Simulation summary

compound	space group	theory	remark	result	observed
NbFeSb	F-43m	PBE+U	-	spin moment of niobium 0.00 Bohr magnetons; spin moment of iron 0.00 Bohr magnetons	-
wurtzite GaN	P63mc	MS2	-	enthalpy of formation -0.49 eV/atom	formation enthalpy -130 kJ/mol (a quantity whose measured values have been debated)
B1 TaC	-	BLYP	-	shear modulus of a randomly oriented polycrystal 200 GPa; E (polycrystalline average) 490 GPa; isotropic Poisson ratio ν 0.227; elastic modulus C11 641 GPa; elastic modulus C12 128 GPa; elastic modulus C13 128 GPa	shear modulus 220 GPa (B1, 300 K), Young's modulus 560 GPa, Poisson's ratio 0.24 (298 K), C11 550 GPa (B1, single crystal, neutron data), C12 150 GPa (B1, single crystal, neutron data)
In6S7	P2_1/m	hybrid DFT (HSE06)	-	enthalpy of formation -0.62 eV/atom	-
alpha-KNO3	Pnma	r2SCAN+D3	-	static relative permittivity 4.1	static permittivity 5 (298 K, at 60 MHz)
Fe2Mo3O8	P6_3mc	rVV10	-	enthalpy of formation -1.81 eV/atom	-
CoPt3	Pm-3m	DFT (PBE)	in its own antiferromagnetic order	magnetic moment 0.00 Bohr magnetons per atom	saturation moment per atom 0.61 μB
Nd2Zr2O7	Fd-3m	r2SCAN0	-	top Γ-point phonon frequency ν_max with the long-range dipole-dipole (LO-TO) correction 777 cm⁻¹	-
CsTa3O6(SeO3)2	P-3m1	DFT-LDA	-	enthalpy of formation -2.42 eV/atom	-
GaNb4S8	F-43m	LAK	-	magnetic moment 0.08 Bohr magnetons per atom	-
Mg3(BO3)2	Pnnm	hybrid DFT (HSE06)	-	lattice constant a 4.495 Å; b-axis lattice constant 5.393 Å; c lattice constant 8.418 Å	a = 4.497, b = 5.398, c = 8.416 Å (diffraction, on the paper's own axes)
fcc Ir	-	DFT (r2SCAN)	-	E (polycrystalline average) 594 GPa; elastic modulus C11 637 GPa; elastic modulus C12 253 GPa; elastic modulus C13 253 GPa; elastic modulus C33 637 GPa; elastic modulus C44 278 GPa	Young's modulus 517 GPa (fcc, 293 K, static), C11 609 GPa, C12 242 GPa (single crystal, 300 K), C44 256 GPa (single crystal, 300 K)
CsCl-type TlI	-	vdW-DF3-opt2	-	average volume per atom 36.7 A^3/atom	volume 36.99 Å³/atom (diffraction)
rock-salt NiO	-	HSE06+D3	D3 may have made this false; of the electrons alone, at long wavelengths	RI 2.26; Δn 0.000	refractive index 2.37 (at 671 nm), size of the birefringence 0.003 (at 590 nm, thin layer, single antiferromagnetic domain below Néel temperature, optic axis [111], approximate)
TbScO3	Pnma	optB88-vdW	-	lattice constant a 5.749 Å; b-axis lattice constant 7.926 Å; c lattice constant 5.450 Å	a = 5.454, b = 5.723, c = 7.915 Å (orthorhombic perovskite, single crystal, Pbnm setting, on the paper's own axes)
lacunar spinel GaV4Se8	F-43m	BEEF-vdW	-	magnetic moment 0.38 Bohr magnetons per atom	GaV4Se8 (rhombohedral lacunar spinel, R3m): saturation moment per atom 0.06462 μB (single crystal, in a saturating field, SQUID magnetometry)